DFT results

As measured, Ca1 Cl2 (deformed rutile, Pnnm) has a static permittivity of 10.5.
Task: estimate the DFT (PBEsol) result for Ca1 Cl2 in Fm-3m.
Answer: static k value 10

Q: What does DFT (PBEsol) give for Al1 W3 in Fm-3m?
A: The E_form is 0.2 eV/atom.

Task: estimate the revPBE result for C2 Cd1 Pt1 in P4/nmm (remark: doubtful).
Answer: D(E) averaged from about 0.2 eV below to about 0.2 eV above EF 0.056 states/eV per atom

Experimentally, Ge1 Mg1 O3 (C2/c) at ambient pressure has a volume of 10.88 Å³/atom (293 K, diffraction).
Task: estimate the rigid-ion Morse (force field) result for Ge1 Mg1 O3 in I4/mcm (pressure: 5 GPa).
Answer: mean atomic volume 10 A^3/atom

Experimentally, Li1 N1 Zn1 (F-43m) has a band gap of 1.98 eV (photoacoustic spectroscopy).
Q: What does GW (G0W0@PBE) give for Li1 N1 Zn1 in F-43m?
A: The computed direct band gap is 1.431 eV.

Q: What does PET-OMAD-S (machine-learned potential) give for As1 Cd1 Cl1 Zn1 in R3m?
A: The mean atomic volume is 26 A^3/atom.

Q: What does DFT (PBEsol) give for Hf3ZrO8 in P1?
A: The mean atomic volume is 11 A^3/atom.

Q: What does DFT (PBEsol) give for a 2D slab of Ga2 Te3?
A: The average nearest-neighbor distance ⟨dNN⟩ is 2.750 Å, the thickness d from the bottommost to the topmost atom is 6.681 Å, the cell length a is 3.940 Å and the mean bond length between the Ga site and its 6 nearest neighbours is 2.828 Å.

Task: estimate the DFT (PBEsol) result for Li5 O5 Ta1 in C2/m.
Answer: mean atomic volume 10 A^3/atom

In experiments on unstrained InGaS3 (P61), the band gap is 2.73 eV (imaging spectroscopic ellipsometry).
Q: What does SCAN give for InGaS3 in R3c (+3% biaxial strain in the (0001) plane)?
A: The computed bandgap is 0.4 eV.

Q: What does HSE06 hybrid DFT give for Mo1 O6 Sr2 Ti1 in I4/m (+1% (110) biaxial strain)?
A: The computed bandgap is 0.0 eV.

Task: estimate the DFT (PBE) result for F3 Ni4 S5 in Imm2.
Answer: mean atomic volume 17 A^3/atom

Experiment gives Mg2Ni (P6222) at ambient pressure a volume of 17.25 Å³/atom (diffraction).
Task: estimate the DFT (PBEsol) result for Mg2Ni in C2/m (at 20 GPa).
Answer: mean atomic volume 15 A^3/atom

Task: estimate the PBEsol+U result for Cd1 Cr4 Mg1 Se8 in F-43m (magnetic moments reversed on every other (001) plane).
Answer: largest local magnetic moment (spin contribution) 3.111 μB

Q: What does HSE06@PBE give for Ca1 Cl1 F1 in P4/nmm?
A: The computed direct band gap is 7.269 eV.

Task: estimate the r2SCAN meta-GGA result for C2 Ca1 Cd1 O6 in R-3.
Answer: mean atomic volume 12 A^3/atom